First-principles data

compound & space group & system & theory & remark & result & measured \\
\hline
beta-indium monoselenide & - & (0001)-plane biaxial strain: +1.6%, cell clamped out of plane & LDA & without LO-TO splitting & highest Γ-point phonon frequency 222 cm^-1 & unstrained InSe (P63/mmc): highest zone-centre phonon = 227 cm⁻¹ (micro-Raman at room temperature) \\
GaAl₃As₃Sb & Ima2, No. 46 & - & GGA-PBE & doubtful: it includes the strain energy of another functional's geometry & formation energy per atom -0.35 eV per atom & - \\
sodium lanthanum oxide & R3̄m, No. 166 & - & LDA & without LO-TO splitting & highest Γ-point phonon frequency 425 cm^-1 & - \\
BaMoO2S & P4/mmm & - & GGA-PBE & - & calculated electronic band gap 0.00 eV & - \\
Pt₃In₃BC & Amm2, No. 38 & - & MACE-MPA-0 (machine-learned potential) & - & formation energy per atom 0.22 eV per atom & - \\
LiLaSb₂ & P4/nmm, No. 129 & - & GGA-PBEsol & doubtful & density of states within about 0.2 eV of the Fermi energy 0.239 states/eV per atom & - \\
Sn3GeSi3 & Cm & +2.25% shear strain between [001] and [010] & GFN1-xTB (tight binding) & - & E(ε) − E(0) 1.143 meV atom⁻¹; τ 0.611 GPa & - \\
4H-silicon carbide & - & biaxial ε∥ = -2.4%, (0001) plane & GFN1-xTB (tight binding) & - & mean atomic volume 10.9 A^3/atom & unstrained SiC (R3m): volume = 10.35 Å³/atom (diffraction) \\
SrPbHfTiO₆ & I4̄, No. 82 & biaxial ε∥ = -2%, (100) plane & MACE-MPA-0 (machine-learned potential) & - & mean atomic volume 12.9 A^3/atom & - \\
low quartz (silica) & - & - & SevenNet-0 (machine-learned potential) & - & energy difference ΔE with respect to the C2221 phase 5.45 meV atom⁻¹ & - \\
ordered Ge₁.₅Si₁.₅N₄ & P6̄, No. 174 & - & HSE06@PBE & - & calculated electronic band gap 4.76 eV & - \\
NiClI & R3m & at 4 GPa & r²SCAN & - & calculated electronic band gap 0.52 eV & - \\